[r2SCAN] Hf2PtPd in Cmmm, No. 65: energy of formation = -0.85 eV per atom
[r2SCAN] ScCu3Ga2O6 in P-3m1: density = 5.669 g/cm³, mean distance to the nearest neighbour = 1.887 Å, lattice constant a = 3.049 Å, lattice constant c = 17.14 Å, mean distance from the Ga site to its 6 nearest neighbours = 2.014 Å
[PBEsol] VHfWC3 in P-3m1, No. 164: energy of formation = -0.46 eV per atom
[r2SCAN] Cu2HgSnS3Te in Cm, No. 8: mean distance from S to its 4 nearest neighbours = 2.428 Å
[optB86b-vdW+U] Gd3CoSn in Pm-3m, No. 221: density of states within about 0.2 eV of the Fermi level = 0.771 states/eV per atom, spin polarisation near the Fermi level = 38.40 %, largest spin moment on one atom = 7.001 μB
[B3PW91] TaRuAs in F-43m, No. 216, ε_biax = +1.5% in the (111) plane: calculated smallest direct gap = 1.796 eV
[r2SCAN] Cu2GeTe3 in Imm2, No. 44, ε_biax = -1% in the (010) plane: density of states within about 0.2 eV of the Fermi level = 0.142 states/eV per atom, energy relative to the unstrained cell = 1.803 meV/atom, mean in-plane stress, positive in tension = -1.104 GPa
[PBEsol] GaBNSb in P3m1, No. 156, ε_biax = +3.6% in the (0001) plane: resistivity from phonons at 300 K (in the basal plane) = 46.99 μΩ cm, resistivity from phonons at 300 K (along c) = 125.4 μΩ cm, electron-phonon coupling constant λ = 0.405, electrons' mean free path at 300 K = 7.062 nm
[r²SCAN-L] orthorhombic tridymite (SiO2) in C2221, at 3 GPa: volume = 13.1 Å³ per atom [lab value: SiO2 (C2221) at ambient pressure: volume 15.08 Å³/atom (diffraction)]
[WC] MgRuGa in Pmmm, No. 47: density of states within about 0.2 eV of the Fermi level = 0.588 states/eV per atom, mean Fermi velocity = 4.548 10⁵ m/s
[r²SCAN+D3(BJ)] InSbSeTe2 in C2/m, No. 12, ε_[010] = +1%, uniaxial (remark: without LO-TO splitting): top optical phonon = 184 cm⁻¹
[PBEsol] YSc2GaN4 in Pm, No. 6: static permittivity = 17.8
[HSE06] RbNCO in R3m, No. 160: energy of formation = -1.02 eV per atom
[PBEsol] B20 NiSi, ε_[001] = -2.4%, uniaxial: density of states within about 0.2 eV of the Fermi level = 0.309 states/eV per atom, energy relative to the unstrained cell = 1.849 meV/atom, uniaxial stress, positive in tension = -1.678 GPa
[r2SCAN] CsKOsO4 in I-4: volume = 25.7 Å³ per atom
[GLLB-SC] Sr3STe2 in P-3m1, No. 164: hole mass (harmonic mean over directions) = 0.502 m_e